First-principles data

According to DFT (PBE), the (100) surface of Si2CGe (Pmn21) (9.7 Å film) has a calculated smallest valence-to-conduction band gap at the same k-point of 0.553 eV. According to PBE+rVV10L, CrB-type calcium monosilicide(0 0 1) surface (9.7 Å slab) (remark: doubtful) has a near-Fermi-level density of states (DOS, window half-width ≈ 0.2 eV) of 0.248 states/eV per atom. At the HSE06@PBE level, rhombohedral InNaSe₂(112̄0) surface (R3̄m) (6.0 Å slab) shows an E_vac − E_VBM of 5.3 eV. At the DFT (PBE) level, tetragonal F₄LiV(1 1 0) surface (I4₁/a) (6.9 Å slab) shows a maximum spin magnetic moment on a single atom of 2.103 Bohr magnetons. According to SevenNet-0 (machine-learned potential), FePdSn4 (I422) has a Voigt–Reuss–Hill shear modulus of 12.83 GPa, a VRH Young's modulus of 36.27 GPa, an elastic tensor component C11 of 87.85 GPa, an elastic tensor component C12 of 64.27 GPa, an elastic tensor component C13 of 56.50 GPa and an elastic tensor component C33 of 100.7 GPa. According to DFT (PBEsol), hexagonal Sc₂Si₃Y₂(112̄0) surface (P6̄m2) (4.7 Å slab) has a surface energy σ of 1.1 J/m^2. According to DFT (PBE), orthorhombic Ge₅Si(0 1 0) surface (Imm2) (H-terminated 6.0 Å slab) has an E_vac − E_VBM of 4.8 eV. At the DFT (PBEsol) level, orthorhombic FeGe₂Ni(0 1 0) surface (Pmn2₁) (5.5 Å slab) (remark: doubtful) shows a vacuum work function of 4.9 eV. According to DFT (PBE), the V_Mn (q = 0) defect in hexagonal manganese diboride (P6/mmm) (24-atom cell, Mn-rich growth conditions) (remark: doubtful: it includes the strain energy of another functional's geometry) has a defect formation energy of 1.4 eV. At the optB88-vdW level, a 2D sheet of rhombohedral niobium diselenide (R3̄m) (number of layers: 4) shows a near-Fermi-level density of states (DOS, window half-width ≈ 0.2 eV) of 0.678 states/eV per atom. At the PET-MAD-S 1.6 (machine-learned potential) level, orthorhombic HfS₄Sn (Imma) shows a lowest optical phonon frequency at Γ (imaginary shown as negative) of 49.63 cm^-1. According to hybrid DFT (HSE06), trigonal ordered InAs₀.₅Sb₀.₅(112̄0) surface (P3m1) (4.4 Å slab) has a calculated smallest valence-to-conduction band gap at the same k-point of 2.194 eV. In experiments on InAs0.5Sb0.5 (alloy, zinc blende, F-43m), the band gap is 0.11 eV (film, 5 K, magneto-infrared transmission). At the PW91 level, a sheet of Hf2Pt2Se3S5 (remark: doubtful: it includes the strain energy of another functional's geometry) shows a ΔHf of -0.9 eV/atom. At the PW91 level, alpha-gallium oxide(0001) surface (9.1 Å slab) (remark: doubtful: it includes the strain energy of another functional's geometry) shows a surface energy σ of 1.2 J/m^2. According to DFT (r2SCAN), the Co_Ni defect (6-fold site) in tetragonal trinickel tetrasulfide (I4₁/amd) (site fraction 1/12) (remark: doubtful: it includes the strain energy of another functional's geometry) has a substitution energy of -0.4 eV. At the SevenNet-l3i5 (machine-learned potential) level, PbAlGaO4 (Cc) shows an average volume per atom of 15 Å3/atom. At the DFT (r2SCAN) level, a neutral Ga vacancy in a sheet of NiGa2S4 (28-atom cell) (remark: doubtful) shows a vacuum work function of 6.6 eV. According to DFT (PBEsol), tetragonal Ge₂Ni₂Sr(1 0 1) surface (I4/mmm) (11.5 Å slab) has a surface energy σ of 1.2 J/m^2. At the hybrid DFT (HSE06) level, the (11-20) surface of Cs2AgGaCl6 (P-3m1) (14.8 Å film) shows an electron affinity (EA) of 2.9 eV. According to DFT (PBEsol), Cu substituting for Pb (next to 5 S and 1 Te) in Pb7S5Te2 (P-1) (1 in 14) has a substitution energy of 1.5 eV. At the SevenNet-l3i5 (machine-learned potential) level, the (101) surface of MgTaNbO6 (P-421m) (8.4 Å film) shows a surface energy σ of 1.0 J/m^2. At the DFT-LDA level, monoclinic As₃IZn₂(0 0 1) surface (C2/c) (15.4 Å slab) (remark: doubtful: it includes the strain energy of another functional's geometry) shows a surface energy σ of 0.9 J/m^2. According to MACE-MPA-0 (machine-learned potential), tetragonal GeHf₂O₈Si (I4̄) has a Voigt–Reuss–Hill shear modulus of 96.47 GPa, a VRH Young's modulus of 252.9 GPa, an elastic tensor component C11 of 411.3 GPa, an elastic tensor component C12 of 168.2 GPa, an elastic tensor component C13 of 140.1 GPa and an elastic tensor component C33 of 311.9 GPa. According to DFT (r2SCAN), laurionite-type BrHOPb(1 0 0) surface (3.6 Å slab) has a surface energy σ of 0.3 J/m^2. At the SevenNet-l3i5 (machine-learned potential) level, monoclinic CoFeNi(0 0 1) surface (P2/m) (12.3 Å slab) shows a surface energy σ of 1.2 J/m^2. At the DFT (r2SCAN) level, the V_As (q = 0) defect (site 2 of 2) in tetragonal Al₄As₂PSb (I4̄) (32-site supercell) shows a total magnetization of the cell of 0.999 Bohr magnetons and a maximum spin magnetic moment on a single atom of 0.040 Bohr magnetons. At the vdW-DF2 level, the Ga_Pt defect in trigonal FeNiPt (P3m1) (doped with 11.1% gallium) shows a near-Fermi-level density of states (DOS, window half-width ≈ 0.4 eV) of 0.914 states/eV per atom, a DOS spin polarization near EF of -52.91 %, a total magnetization of the cell of 32.35 Bohr magnetons and a maximum spin magnetic moment on a single atom of 2.756 Bohr magnetons. At the PET-OMAD-S (machine-learned potential) level, Bi substituting for Ge (site 10 of 11) in SnGe11 (P3m1) (1 in 44) shows a substitution energy of 1.0 eV. At the DFT (PBEsol) level, rhombohedral zinc tin nitride(112̄0) surface (R3m) (8.5 Å slab) shows an E_vac − E_VBM of 5.0 eV. At the HSE06@PBE level, rhombohedral ordered CdS₀.₅Se₀.₅(112̄0) surface (R3m) (4.2 Å slab) shows a calculated smallest valence-to-conduction band gap at the same k-point of 2.854 eV. According to DFT (r2SCAN), orthorhombic Pb₄ScTa (F222) has a near-Fermi-level density of states (DOS, window half-width ≈ 0.4 eV) of 0.534 states/eV per atom. At the PBEsol+D3(BJ) level, hexagonal ordered InSe₀.₅S₀.₅ (P6₃mc) shows a hole effective mass (harmonic mean over directions) of 0.172 m_0.